Compound, Symmetry, System, experimental value, Functional, Remark, V/N [Å^3/atom]
Nb3Si, I-4, -1.5% biaxial strain in the (001) plane, unstrained Nb3Si (Pm-3m): volume 18.79 Å³/atom (diffraction), SevenNet-0 (machine-learned potential), -, 17.0
SnSi₂CGe₂, P3m1, under biaxial strain of +2% in the (0001) plane, -, PBEsol, -, 20.0
K₂TaSbO₆, Fm3̄m, -, -, PBEsol, -, 12.6
zinc blende ZnS, -, -, volume 19.09 Å³/atom (diffraction), LDA, -, 18.9
NbW, Pm3̄m, -, -, r2SCAN, -, 16.8
Co₃Ni₄Ag, P2/m, -, -, PBE, -, 11.8
Ta2CrC3, Immm, -, -, SevenNet-0 (machine-learned potential), -, 10.6
lead orthostannate (Pb₂SnO₄), P4₂/mbc, at p = 2 GPa, -, SevenNet-l3i5 (machine-learned potential), -, 17.6
fcc Ir, Fm-3m, -, volume 14.15 Å³/atom (diffraction), optB88-vdW, -, 14.5
ZrWN2, R-3m, -, -, MACE-MPA-0 (machine-learned potential), -, 11.2
FeCoTe₂, Imm2, under biaxial strain of -1.2% in the (001) plane, -, PBEsol, -, 16.9
caesium manganese chloride (CsMnCl₃), R3̄m, -, volume 27.94 Å³/atom (diffraction), MACE-MPA-0 (machine-learned potential), not the ground state, 29.3
Li₄Co₃OF₈, Cm, under biaxial strain of -2% in the (100) plane, -, r2SCAN, -, 9.1
Na₂NiVF₇, Imma, -, -, PBE+U, -, 13.2
copper monoiodide (CuI), P3m1, -, CuI (F-43m): volume 29.08 Å³/atom (diffraction), r²SCAN+D3(BJ), -, 26.1
ScTaCl8, P2, -, -, PET-OMat-S+D3(BJ) (machine-learned potential), -, 26.4